Computed values

1. cinnabar-type HgTe, under biaxial strain of -2% in the (0001) plane: r²SCAN mean atomic volume 32 Å^3/atom [measured: unstrained HgTe (F-43m): volume 33.85 Å³/atom (diffraction)]
2. BiSbO₄ [Cmmm, #65]: PET-OMat-S (machine-learned potential) lowest ω_opt(Γ) (< 0 if imaginary) 90.13 1/cm
3. BiAsO4 [I-4]: GGA-PBEsol mean atomic volume 24 Å^3/atom [measured: BiAsO4 (P21/c): volume 13.35 Å³/atom (diffraction)]
4. PtNiSi₄ [R-3m, #166]: GGA-PBE near-Fermi-level density of states (DOS, window half-width ≈ 0.2 eV) 0.335 states/eV per atom
5. Ba2ZrRuO6 [C2/m], on the lattice of Sr2ZrRuO6: WC net spin moment 0.2 Bohr magnetons per atom
6. Pt₄GeSi₃ [Pm, #6], under biaxial strain of +0.5% in the (001) plane: GGA-PBE mean atomic volume 16 Å^3/atom
7. LiInO₂ [R-3m, #166]: HSEsol calculated Eg 3.2 eV [measured: LiInO2 (I41/amd): optical gap 4.0 eV (from a Tauc plot, at an unstated temperature, by diffuse reflectance, on a powder)]
8. Au₉Ag₂CuIn₃ [P3m1, #156], under 4 GPa: GGA-PBE near-Fermi-level density of states (DOS, window half-width ≈ 0.4 eV) 0.318 states/eV per atom
9. Al₂InN₃ [P-3m1, #164], under biaxial strain of -1% in the (0001) plane: GGA-PBE (remark: doubtful) directionally averaged hole effective mass (harmonic mean) 0.687 m0
10. CsRbCl2 [P-3m1], +3% biaxial strain in the (0001) plane, other dimensions held: GGA-PBEsol calculated Eg 4.7 eV
11. Zr₃TiO₈ [I-42m, #121]: r2SCANh calculated minimum direct energy gap 4.839 eV
12. HFeO₂ [Cmcm, #63], starting from the C2/m structure: GGA-PBEsol ρ 4.517 g/cc, mean distance to the closest neighbouring atom 1.563 Å, unit-cell parameter a 2.997 Å, b lattice parameter 11.41 Å, c-axis lattice parameter 3.819 Å, shortest Fe–X distance (X any atom) 1.916 Å [measured: density 4.09 g/cm³ (lepidocrocite, specific gravity), a = 3.08, b = 12.5, c = 3.87 Å (295 K, on the paper's own axes)]
13. KTlAl₂F₈ [Cmmm, #65], under biaxial strain of +2% in the (001) plane: GGA-PBEsol electron effective mass 0.77 m0
14. BiMnO₃ [P4mm, #99]: rev-vdW-DF2 (remark: doubtful) near-Fermi-level density of states (DOS, window half-width ≈ 0.2 eV) 0.208 states/eV per atom
15. wurtzite BP [P63mc]: BLYP elastic-constant Debye temperature TD 1060 K [measured: BP (adamantine, F-43m): Debye temperature 975 K (single crystal)]
16. SiGe [P-6m2, #187], under biaxial strain of +0.8% in the (0001) plane: GW (G0W0 from PBE) calculated Eg 0.8 eV [measured: Si0.5Ge0.5 (alloy, amorphous): optical gap 1.45 eV (film, hydrogenated a-Si,Ge:H, about 50 at.% Ge, glow discharge, Tauc plot)]
17. Hf₂TiN₃ [P-3m1, #164]: TPSS (remark: doubtful: it includes the strain energy of another functional's geometry) heat of formation -1.8 eV/atom
18. SrCo₃P [P4/nmm, #129]: GGA-PBE net spin moment 0.0 Bohr magnetons per atom
19. B1 InSe: GGA-PBEsol unit-cell parameter a 5.805 Å, ρ 6.581 g/cc, mean distance to the closest neighbouring atom 2.902 Å [measured: InSe (phase not stated): density 5.55 g/cm³]
20. rock-salt YP: LAK heat of formation -1.8 eV/atom [measured: formation enthalpy -73.7 kcal/mol (NaCl type)]
21. Co₂NiSn₂S₂ [C2/m, #12], -1% uniaxial strain parallel to [001]: GGA-PBEsol mean atomic volume 15 Å^3/atom
22. tetragonal ZrO₂, under 3 GPa: HSE03 calculated minimum direct energy gap 5.569 eV [measured: ZrO2 (tetragonal, P42/nmc): smallest direct gap 5.87 eV (film, nanostructure, 5 nm layers in Al2O3 nanolaminate, Al2O3 absorption subtracted, optical transmission and reflection)]
23. Ge₄SSe₂Te [Pmm2, #25]: WC lowest ω_opt(Γ) (< 0 if imaginary) -97.15 1/cm
24. Ge₂BiSb₃S₈ [R3m, #160]: rev-vdW-DF2 (remark: doubtful: the gap is so narrow that the bands may be inverted) directionally averaged hole effective mass (harmonic mean) 0.398 m0
25. rhombohedral BaTiO3 [R3m], -3% biaxial strain in the (0001) plane: HSE calculated Eg 3.8 eV [measured: BaTiO3 (P4mm): band gap 3.3 eV (n-type)]
26. TiPt₂NiSi₄ [Pm, #6]: MACE-MPA-0 (machine-learned potential) lowest ω_opt(Γ) (< 0 if imaginary) 65.82 1/cm
27. SnSi3Ge4 [Cm], Cm order with 38% unlike pairs: CHGNet 0.3.0 (machine-learned potential) mean atomic volume 24 Å^3/atom
28. Rb₂CdSe₂O₆ [R-3m, #166]: GGA-PBEsol lowest ω_opt(Γ) (< 0 if imaginary) 51.00 1/cm, mean electronic dielectric constant ε∞ 3.292, static refractive index n(0) averaged over directions 1.815, birefringence Δn (ne − no) -0.193
29. Zr₂SeTe₃ [Pm, #6]: LDA near-Fermi-level density of states (DOS, window half-width ≈ 0.4 eV) 0.274 states/eV per atom
30. ZrPbS [P4/nmm, #129]: GGA-PBEsol unit-cell parameter a 3.975 Å, c-axis lattice parameter 8.139 Å, ρ 8.535 g/cc, mean distance to the closest neighbouring atom 2.666 Å, minimum first-shell coordination distance d_min of S 2.594 Å, largest S–ligand distance in the first coordination shell 2.879 Å
31. CoCO3 [R-3c], no spin: TPSS (remark: doubtful: it includes the strain energy of another functional's geometry) energy relative to the ferromagnetically initialized state 868.1 meV per Co atom
32. WMoTe₄, 2D sheet: PBE0@PBE calculated Eg 2.3 eV